Simulation summary

Q: What does r2SCAN give for Co5S8 [F-43m, cubic]?
A: The maximum magnetic moment on an individual atom is 1.66 Bohr magnetons, the saturation magnetic polarisation Js is 0.07 T, the unsigned degree of spin polarisation at EF is 36 % and the energy by which FM order is favored over the best competing order is 24 meV per magnetic atom.

Q: What does r2SCAN give for Mg4CoO5 [I4/m, tetragonal]?
A: The maximum magnetic moment on an individual atom is 2.52 Bohr magnetons and the saturation magnetic polarisation Js is 0.00 T.

Experiment gives LuFe4Ge2 (Pnnm) an ordered moment of 0.44 μB (orthorhombic low-temperature phase, powder, for Fe, neutron diffraction).
Q: What does r2SCAN give for LuFe4Ge2 [Pnnm, orthorhombic]?
A: The maximum magnetic moment on an individual atom is 2.65 Bohr magnetons, the saturation magnetic polarisation Js is 1.09 T and the unsigned degree of spin polarisation at EF is 10 %.

Q: What does r2SCAN give for cubic Rb2KFeF6?
A: The maximum magnetic moment on an individual atom is 4.03 Bohr magnetons, the saturation magnetic polarisation Js is 0.00 T and the energy by which FM order is favored over the best competing order is 0.0 meV per magnetic atom.

Task: estimate the r2SCAN result for ZrV2 [P63/mmc].
Answer: maximum magnetic moment on an individual atom 1.40 Bohr magnetons, saturation magnetic polarisation Js 0.23 T and unsigned degree of spin polarisation at EF 16 %

Q: What does PBE give for Lu6FeSb2 [P-62m, hexagonal]?
A: The maximum magnetic moment on an individual atom is 1.17 Bohr magnetons, the saturation magnetic polarisation Js is 0.04 T, the unsigned degree of spin polarisation at EF is 39 % and the energy by which FM order is favored over the best competing order is 10 meV per magnetic atom.

Q: What does r2SCAN give for Y3Sc9Ge4 [P4mm]?
A: The maximum magnetic moment on an individual atom is 0.25 Bohr magnetons, the saturation magnetic polarisation Js is 0.00 T, the unsigned degree of spin polarisation at EF is 0.0 % and the energy by which FM order is favored over the best competing order is -2 meV per magnetic atom.

Q: What does r2SCAN give for Ba3Fe2O6 [Imm2]?
A: The maximum magnetic moment on an individual atom is 3.67 Bohr magnetons, the saturation magnetic polarisation Js is 0.00 T and the energy by which FM order is favored over the best competing order is -49 meV per magnetic atom.

Task: estimate the r2SCAN+U result for NiFeReO6 [P-421m, tetragonal].
Answer: maximum magnetic moment on an individual atom 3.97 Bohr magnetons, saturation magnetic polarisation Js 0.00 T and energy by which FM order is favored over the best competing order -51 meV per magnetic atom

Task: estimate the r2SCAN result for Sr3CoO5 [I4/mcm].
Answer: maximum magnetic moment on an individual atom 2.90 Bohr magnetons, saturation magnetic polarisation Js 0.00 T and energy by which FM order is favored over the best competing order -5 meV per magnetic atom

Q: What does r2SCAN+rVV10 give for RuOF3 [Cmcm, orthorhombic]?
A: The maximum magnetic moment on an individual atom is 1.15 Bohr magnetons, the saturation magnetic polarisation Js is 0.00 T and the energy by which FM order is favored over the best competing order is -176.9 meV per magnetic atom.

Q: What does r2SCAN+U give for NaFe2F6 [P312, trigonal] (remark: the magnetic order is undecided)?
A: The maximum magnetic moment on an individual atom is 4.08 Bohr magnetons, the saturation magnetic polarisation Js is 0.90 T and the energy by which FM order is favored over the best competing order is 0.0 meV per magnetic atom.

Task: estimate the r2SCAN+rVV10 result for Rb2Mn3Te4 [Ccce].
Answer: maximum magnetic moment on an individual atom 4.31 Bohr magnetons, saturation magnetic polarisation Js 0.00 T and energy by which FM order is favored over the best competing order -222 meV per magnetic atom

Q: What does r2SCAN+U give for ordered W0.5Mo0.5F3 [P4/mmm, tetragonal]?
A: The maximum magnetic moment on an individual atom is 1.74 Bohr magnetons, the saturation magnetic polarisation Js is 0.00 T and the energy by which FM order is favored over the best competing order is -103 meV per magnetic atom.

Experiment gives MnCr2O4 (Fd-3m) a saturation moment per atom of 0.166 μB (spinel).
Task: estimate the PBE result for MnCr2O4 [Fd-3m, cubic].
Answer: maximum magnetic moment on an individual atom 3.79 Bohr magnetons, saturation magnetic polarisation Js 0.00 T and energy by which FM order is favored over the best competing order -83 meV per magnetic atom

Q: What does r2SCAN give for EuBi2O4Cl [P4/mmm, tetragonal]?
A: The maximum magnetic moment on an individual atom is 6.00 Bohr magnetons, the saturation magnetic polarisation Js is 0.00 T and the energy by which FM order is favored over the best competing order is -3 meV per magnetic atom.

Q: What does PBE give for LiGdS2 [R-3m, rhombohedral]?
A: The maximum magnetic moment on an individual atom is 6.88 Bohr magnetons, the saturation magnetic polarisation Js is 0.00 T and the energy by which FM order is favored over the best competing order is -5 meV per magnetic atom.

Measurements on CsCrCl3 (phase not stated) find an ordered moment of 3.2 μB (for Cr, neutron diffraction).
Q: What does r2SCAN+rVV10 give for CsCrCl3 [Pm-3m, cubic]?
A: The maximum magnetic moment on an individual atom is 3.55 Bohr magnetons, the saturation magnetic polarisation Js is 0.37 T and the unsigned degree of spin polarisation at EF is 100 %.

Q: What does r2SCAN+U give for CdMn3O6 [R-3, rhombohedral]?
A: The maximum magnetic moment on an individual atom is 4.09 Bohr magnetons, the saturation magnetic polarisation Js is 1.18 T and the energy by which FM order is favored over the best competing order is 2 meV per magnetic atom.

Q: What does r2SCAN give for LiMnNiSi [P-3m1, trigonal]?
A: The maximum magnetic moment on an individual atom is 3.43 Bohr magnetons, the saturation magnetic polarisation Js is 0.81 T, the unsigned degree of spin polarisation at EF is 43 % and the energy by which FM order is favored over the best competing order is 13 meV per magnetic atom.

When Fe2MoO4 (inverse spinel, Fd-3m) is measured, the saturation moment per atom is 0.0257 μB (0 K).
Task: estimate the HSE06 result for Fe2MoO4 [P4122, tetragonal].
Answer: maximum magnetic moment on an individual atom 3.49 Bohr magnetons, saturation magnetic polarisation Js 0.00 T and energy by which FM order is favored over the best competing order -20 meV per magnetic atom

Q: What does r2SCAN+rVV10 give for CrThS3 [Pnma, orthorhombic]?
A: The maximum magnetic moment on an individual atom is 3.23 Bohr magnetons, the saturation magnetic polarisation Js is 0.00 T and the energy by which FM order is favored over the best competing order is -13 meV per magnetic atom.

Q: What does r2SCAN+U+rVV10 give for AlCrF5 [C2/m, monoclinic] (remark: the magnetic order is undecided)?
A: The maximum magnetic moment on an individual atom is 3.09 Bohr magnetons, the saturation magnetic polarisation Js is 0.55 T and the energy by which FM order is favored over the best competing order is 0.0 meV per magnetic atom.

Q: What does r2SCAN+rVV10 give for Cr3TeCl7 [P3m1, trigonal]?
A: The maximum magnetic moment on an individual atom is 2.82 Bohr magnetons, the saturation magnetic polarisation Js is 0.00 T and the energy by which FM order is favored over the best competing order is -4.2 meV per magnetic atom.

Task: estimate the r2SCAN result for V2FePt3 [Cmmm, orthorhombic].
Answer: maximum magnetic moment on an individual atom 3.15 Bohr magnetons, saturation magnetic polarisation Js 0.00 T, unsigned degree of spin polarisation at EF 0.0 % and energy by which FM order is favored over the best competing order -192.6 meV per magnetic atom

Task: estimate the r2SCAN result for CsNpF6 [R-3, rhombohedral] (remark: the magnetic order is undecided).
Answer: maximum magnetic moment on an individual atom 1.77 Bohr magnetons, saturation magnetic polarisation Js 0.15 T and energy by which FM order is favored over the best competing order 0.0 meV per magnetic atom

Task: estimate the r2SCAN result for ZrMnNi4 [F-43m, cubic].
Answer: maximum magnetic moment on an individual atom 3.98 Bohr magnetons, saturation magnetic polarisation Js 0.78 T, unsigned degree of spin polarisation at EF 44 % and energy by which FM order is favored over the best competing order 80.3 meV per magnetic atom

Task: estimate the PBE result for YZr3S6 [P6322, hexagonal].
Answer: maximum magnetic moment on an individual atom 0.33 Bohr magnetons, saturation magnetic polarisation Js 0.11 T, unsigned degree of spin polarisation at EF 13 % and energy by which FM order is favored over the best competing order 5 meV per magnetic atom

Q: What does r2SCAN give for PdCrO4 [Cmcm]?
A: The maximum magnetic moment on an individual atom is 1.05 Bohr magnetons, the saturation magnetic polarisation Js is 0.00 T and the energy by which FM order is favored over the best competing order is -72 meV per magnetic atom.

Task: estimate the r2SCAN result for CuNi2TeO6 [C2/m, monoclinic].
Answer: maximum magnetic moment on an individual atom 1.58 Bohr magnetons and saturation magnetic polarisation Js 0.00 T

Task: estimate the r2SCAN result for Ni3Cu [R-3m, rhombohedral] (remark: the magnetic order is undecided).
Answer: maximum magnetic moment on an individual atom 0.83 Bohr magnetons, saturation magnetic polarisation Js 0.55 T, unsigned degree of spin polarisation at EF 70 % and energy by which FM order is favored over the best competing order 0.0 meV per magnetic atom

Task: estimate the r2SCAN result for Mn3CoC [Pm-3m, cubic].
Answer: maximum magnetic moment on an individual atom 2.85 Bohr magnetons, saturation magnetic polarisation Js 2.19 T, unsigned degree of spin polarisation at EF 30 % and energy by which FM order is favored over the best competing order 13 meV per magnetic atom